HISS gives Mg3VO4 (Cmmm) (remark: not the ground state) a volume of 9 Å^3/atom.
DFT (PBEsol) gives Pb6Se3TeS2 (C2/m) a volume of 28 Å^3/atom.
DFT (PBEsol) predicts that CsCl-type RhMn has a volume of 13 Å^3/atom. Measurements on it find a volume of 14.10 Å³/atom (diffraction).
r2SCAN meta-GGA predicts that Rb3K2AgO2Te (P-4m2) has a volume of 33 Å^3/atom.
MS0 gives HfZrN2O (I4mm) a volume of 17 Å^3/atom.
HISS predicts that magnesium sesquicarbide (C2/m) (+1.5% biaxial strain in the (100) plane) has a volume of 11 Å^3/atom.
SevenNet-0 (machine-learned potential) predicts that tetragonal lead titanate (P4mm) (-3.6% uniaxial strain along [100]) has a volume of 14 Å^3/atom. Experimentally, unstrained PbTiO3 (P4mm) has a volume of 12.66 Å³/atom (90 K, diffraction).
optB88-vdW predicts that MgPtP (P-6m2) has a volume of 17 Å^3/atom.